DFT results

PET-OMat-S (machine-learned potential) run on tetragonal BMg₃N₃ (space group P4/mmm, #123), +2.4% uniaxial strain along [110] finished: volume = 11.0 Å³ per atom [observed: unstrained BMg3N3 (P63/mmc): volume = 12.46 Å³/atom (diffraction)]
PET-OMat-S (machine-learned potential) run on orthorhombic IrMg₃Rh₂ (space group Cmmm, #65) finished: volume = 15.2 Å³ per atom
r2SCAN run on BaCF (space group C2/m), +1.2% biaxial strain in the (001) plane finished: volume = 21.8 Å³ per atom
WC run on tetragonal CSi (space group P4₂/mnm, #136), -1.6% biaxial strain in the (001) plane finished: volume = 10.5 Å³ per atom [observed: unstrained CSi (24-layer polytype, R3m): volume = 10.37 Å³/atom (diffraction)]
GAM run on CsKAgSb (space group Ama2) finished: volume = 42.9 Å³ per atom
vdW-DF-cx run on Nb2Pd (space group P4/nmm) finished: volume = 16.6 Å³ per atom
Stillinger-Weber (force field) run on tetragonal HgTe₅Zn₄ (space group I-4m2, #119), at 8 GPa finished: volume = 26.2 Å³ per atom
PBEsol run on hexagonal AgTi (space group P-6m2, #187) finished: volume = 16.7 Å³ per atom [observed: AgTi (P4/mmm): volume = 17.17 Å³/atom (diffraction)]
r2SCAN+D3(BJ) run on triclinic AuGaTe₂ (space group P1, #1) finished: volume = 29.4 Å³ per atom
LDA run on tetragonal In₂NOSc₄Zr₂ (space group I4/mmm, #139) finished: volume = 16.8 Å³ per atom
OFR2 run on rhombohedral Cd₃Se₄Zn (space group R3m, #160) finished: volume = 26.8 Å³ per atom
HSEsol run on orthorhombic CoIn₂Ir₃Zr₂ (space group C222, #21), +3% biaxial strain in the (010) plane finished: volume = 16.5 Å³ per atom
BEEF-vdW run on orthorhombic As₂In₅Sb₃ (space group Imm2, #44) finished: volume = 34.4 Å³ per atom
r2SCAN+D3(BJ) run on rhombohedral MgTe (space group R-3m, #166), +1% biaxial strain in the (0001) plane finished: volume = 33.3 Å³ per atom [observed: unstrained MgTe (P63mc): volume = 33.00 Å³/atom (diffraction)]
PET-MAD-S 1.6 (machine-learned potential) run on wurtzite BeO finished: volume = 6.8 Å³ per atom [observed: volume = 6.90 Å³/atom (diffraction)]
PET-OMAD-S (machine-learned potential) run on tetragonal CaInZn₂ (space group P4/mmm, #123) finished: volume = 20.8 Å³ per atom